First-principles data

Be8Ge8BiP15 (#1), (111) surface
functional: r²SCAN
remark: may be polar
surface energy σ: 1.12 J/m²

NaInTe2 (#166)
functional: r2SCAN+rVV10
cell volume per atom: 29.7 Å³/atom
expt.: NaInTe2 (I4/mcm): volume = 31.53 Å³/atom (diffraction)

SmPtAl (#62)
functional: r²SCAN
bulk modulus B_0: 115 GPa

NbRuAs (Pnma)
functional: r²SCAN
cell volume per atom: 15.3 Å³/atom

VMnAu2 (#99)
functional: r²SCAN
remark: with spin-orbit coupling
energy above the lowest-energy combination of other phases: 55 meV atom⁻¹

CsGaS2-mC16
functional: r2SCAN+rVV10
calculated band gap E_g: 3.74 eV

LaCo3Al3 (P4/nmm)
functional: r²SCAN
modulus of elasticity in shear: 50 GPa
Young's modulus: 120 GPa

alpha-LaS2
functional: rev-vdW-DF2
crystal density: 4.93 g/cm³
expt.: LaS2 (phase not stated): density = 4.77 g/cm³ (pycnometry)

NaLiSiB3 (R-3m)
functional: HSE06
calculated direct band gap: 2.16 eV

CuZnScO3 (#160)
functional: HSE06
calculated direct band gap: 3.86 eV
crystal density: 4.91 g/cm³
energy above the lowest-energy combination of other phases: 3 meV atom⁻¹

Zn20Al19Sb3As20S18 (#8), (010) surface
functional: r²SCAN
ionization potential: 5.51 eV

Tl2Hf5TaSb3S18 (#150)
functional: r²SCAN
net magnetic moment μ: 0.00 μB per atom

Cs2CoO2 (#139)
functional: r2SCAN+rVV10
bulk modulus B_0: 28 GPa

Ba3Sb2O (#55)
functional: r2SCAN+rVV10
ΔE_f: -1.79 eV/atom

ZrGeSi (#63)
functional: GGA-PBEsol
net magnetic moment μ: 0.00 μB per atom

CdCl2 (R-3m)
functional: r2SCAN+rVV10
conduction-band effective mass: 0.38 mₑ

ZnAl3SnAs5 (#21), neutral V_Zn, Zn-rich
functional: r²SCAN
defect formation energy: 2.76 eV

PdSbO4 (#109)
functional: r²SCAN
ΔE_f: -1.05 eV/atom

TiZnAl17As19 (#1), (2-53) surface
functional: r²SCAN
remark: on the second side of (2−53), next to As and Ti
kinetic barrier to dissociation of surface-bound H2 with the r2SCAN meta-GGA: 0.34 eV
r2SCAN saddle-point energy for H2 dissociation: -0.06 eV
H2 dissociated-state energy with the fragments next to each other (r2SCAN meta-GGA): -0.57 eV

Y3Sc7O14 (P1)
functional: r²SCAN
ΔE_f: -3.73 eV/atom

Nb2Se9 (#2), (10-1) surface
functional: r2SCAN+rVV10
surface energy σ: 0.17 J/m²

Na2Hf2As2O (#139), face: (0 0 1)
functional: r²SCAN
{001} Wulff area fraction: 59 %

Nb2OsAl3 (#194)
functional: LDA
average energy of a set of vacancies: 2.45 eV

CsSrOs4As4 (#123)
functional: a learned potential, on a structure that the potential relaxed and DFT didn't
volume of the MLFF-optimized structure without DFT optimization: 21.73 Å³/atom
ΔE_f with both energy and relaxation from an ML potential instead of DFT: -0.233 eV/atom
MLIP energy above competing phases (MLIP-relaxed structure, no DFT relaxation): 214 meV atom⁻¹

Ba3Pt7Ag8 (#189), neutral V_Pt
functional: r²SCAN
vacancy-induced change in total magnetic moment: 0.00 μB

Mn11Co3Au6 (#99)
functional: r²SCAN
crystal density: 11.03 g/cm³
energy above the lowest-energy combination of other phases: 77 meV atom⁻¹
cohesive energy (E_coh): 3.74 eV/atom
electronic DOS g(E_F): 0.50 per eV per atom

NbIr3Ga2 (C2/m)
functional: GGA-PBEsol
bulk modulus B_0: 229 GPa

Rh2CuGa4 (#160)
functional: r²SCAN
cell volume per atom: 14.7 Å³/atom

InNbMo2O6 (P-1)
functional: r²SCAN
cell volume per atom: 15.1 Å³/atom

ThNiCu2 (#166), (02-21) surface, no spin
functional: r²SCAN
surface energy σ: 1.43 J/m²

BaY2Pd3 (Cmcm)
functional: r²SCAN
ΔE_f: -0.78 eV/atom

Sr4AgTe5 (#156)
functional: r²SCAN
remark: the magnetic order is undecided
net magnetic moment μ: 0.04 μB per atom